First-principles data

CaLaZn (I4mm) by DFT (PBEsol) → cell volume per atom 29 Å³ per atom
AgCu2GaS4 (Pmn2_1) by PBEsol+SOC → calculated band gap 0.0 eV
Ag2CuIn2 (I4mm) by DFT (r2SCAN) → density of electronic states g(E) within roughly 0.2 eV on either side of the Fermi level 0.270 states/eV per atom
Li3MoO3Br3 (R3) by hybrid DFT (HSE06) → calculated band gap 3.2 eV
Tl2NbO3F (I4mm), -1.5% strain applied along the [100] axis by DFT (r2SCAN) → calculated direct band gap 2.961 eV
NiAl3 (P63/mmc) by hybrid DFT (HSE06) → calculated band gap 0.0 eV; vs measured: NiAl3 (Pnma): band gap 0 eV (metallic, no gap)
Hf2N2Se (Immm) by HSE12 → absorption edge at α = 10 μm⁻¹ 4.224 eV, R(589 nm) 21.52 %, n(589 nm) 2.731, imaginary refractive index (589 nm) 0.000, n(193 nm) 1.875, imaginary refractive index (193 nm) 1.849
AgCd2AlSe4 (Cm) by hybrid DFT (HSE06) → minimum first-shell coordination distance d_min of Cd 2.577 Å, distance from cadmium to the furthest atom in its first coordination sphere 2.760 Å
CdCr2GeO6 (R3) by hybrid DFT (HSE06) → E_form -1.9 eV per atom
C2H8ClNOGe (P-1) by rVV10 (remark: doubtful) → reciprocal of the direction-averaged inverse hole effective mass 4.239 m₀
ZrTa3Pt2Ge4 (P1), ordered P1 structure with 44% unlike-atom pairs by r2SCAN+D3(BJ)-ATM → density of electronic states g(E) within roughly 0.4 eV on either side of the Fermi level 0.354 states/eV per atom
As4GeS8 (F-43m), under an applied pressure of 3 GPa by DFT (r2SCAN) → median optical transition energy 3.889 eV
Na3SbCo2O6 (C2/m), spins 120° spiral by DFT (PBEsol) → density of electronic states g(E) within roughly 0.4 eV on either side of the Fermi level 0.481 states/eV per atom, highest spin magnetic moment among all atomic sites 2.549 μ_B, ΔE with respect to the parallel-spin start -1.129 meV per Co atom; vs measured: Na3SbCo2O6 (C2/m): ordered moment 1.79 μB (for Co, 1.5 K, neutron powder diffraction)
pyrite-type GeN2, +1% equibiaxial strain in (001) by PET-OMAD-S (machine-learned potential) → energy difference ΔE with respect to the unstrained lattice 2.895 meV/atom, mean in-plane stress (negative in compression) 5.421 GPa
Hf2TiSiO8 (P2/m), under an applied pressure of 3 GPa by GLLB-SC → electron band mass 1.71 m₀
Ag2Zn3Al3 (R32) by DFT (r2SCAN) (remark: doubtful) → density of electronic states g(E) within roughly 0.2 eV on either side of the Fermi level 0.173 states/eV per atom
Mg2ZnAl2 (P2/m) by hybrid DFT (HSE06) → lowest Γ-point phonon frequency excluding acoustic modes (imaginary reported as negative) 70.66 cm⁻¹
OsP (Pnma) by DFT (PBEsol) → cell volume per atom 14 Å³ per atom
hexagonal close-packed aluminium, +1.8% shear, axes [0001] and [11-20] by HSEsol → calculated band gap 0.0 eV; vs measured: unstrained Al (phase not stated): band gap 0 eV (a metal, no gap)
TaTi2Mo13 (P4/mmm) by PET-MAD-S 1.6 (machine-learned potential) (remark: without LO-TO splitting) → highest-frequency Γ mode without LO–TO splitting 265 cm⁻¹
manganic fluoride (Pm-3m), ferromagnetic by DFT (r2SCAN) → magnetization M 1.0 μB per atom
chalcopyrite copper aluminium disulphide, (001) plane strained biaxially by +1%, remaining dimensions unchanged by PET-MAD-S 1.6 (machine-learned potential) → energy difference ΔE with respect to the unstrained lattice 1.963 meV/atom, mean in-plane stress (negative in compression) 1.676 GPa
Ni3PtAu2Cu9 (Cm) by hybrid DFT (HSE06) → calculated band gap 0.0 eV
Zr2Nb2Si3 (C2/m) by DFT (LDA) → density of electronic states g(E) within roughly 0.2 eV on either side of the Fermi level 0.454 states/eV per atom
BaIrGa6 (P4/mmm) by MS2 → density of electronic states g(E) within roughly 0.2 eV on either side of the Fermi level 0.360 states/eV per atom
HfSe2 (R-3m) by r2SCAN+D3(BJ) → theoretical density 7.248 g/cm3, average nearest-neighbor distance 2.663 Å, unit cell dimension a 3.746 Å, lattice parameter c 19.03 Å, average distance from the Hf site to its 6 nearest neighbors 2.663 Å; vs measured: HfSe2 (P-3m1): density 7.46 g/cm³
Pd9Ni2Au (P4/mmm), at 6 GPa by DFT (LDA) → magnetization M 0.2 μB per atom
TaCo (P4/mmm), fixed TaPd cell by hybrid DFT (HSE06) → density of electronic states g(E) within roughly 0.2 eV on either side of the Fermi level 0.619 states/eV per atom, near-EF spin polarization 9.36 %, C11 276.3 GPa, C12 106.1 GPa, C13 187.2 GPa, C33 -180.0 GPa
FeCoPd6 (P4/mmm) by rVV10 → bulk modulus B0 164 GPa
PoSe3 (Im-3m), +2.25% equibiaxial strain in (001) by MS0 → calculated band gap 0.0 eV
K2PdNiH6 (P-3m1) by hybrid DFT (HSE06) → cell volume per atom 14 Å³ per atom
Cs2RbTl3I6 (C2/m) by MS2 → electron band mass 0.49 m₀